Simulation summary

compound  symmetry  system  theory  remark  result  measured
Cu4SiP8  #88  -  r²SCAN with spin–orbit coupling  The undoped crystal's own electrons and holes change the coefficient by 10 μV/K or more up to 10¹⁸ per cm³ at 900 K, and the second set's often at heavier doping and lower temperature too. Those values hang on the gap, and on giving electrons and holes the same relaxation time. r2SCAN usually makes a gap too narrow. HSE06 gives these bands a gap of 1.91 eV  Seebeck coefficient at zero doping and 900 K with 1/τ(E) ∝ DOS(E) -398 uV/K  -
Bi2P4O13  C2/c  -  DFT-r2SCAN  -  volume per atom 13.9 Å³/atom  volume = 13.81 Å³/atom (diffraction)
Ag2Y2Te3S  #8  -  r²SCAN and r²SCAN+rVV10  signs depend on the cell's orientation  ionic Pockels tensor component r33^ion -2.59 pm/V; ionic Pockels tensor component r11^ion 1.23 pm/V; ionic Pockels tensor component r42^ion -1.45 pm/V; ionic Pockels tensor component r23^ion -1.30 pm/V; ionic Pockels tensor component r31^ion -0.60 pm/V; ionic Pockels tensor component r53^ion -0.50 pm/V  -
TaSr3As3O  #62  temp. 600 K  r²SCAN+rVV10  -  lattice thermal conductivity κL of an individual 100 nm crystallite along the a axis 1.6 W/mK; grain-interior phonon thermal conductivity parallel to b at 100 nm grain size 1.6 W/mK; intragranular κ_lat along the c axis (grain size 100 nm) 0.82 W/mK  -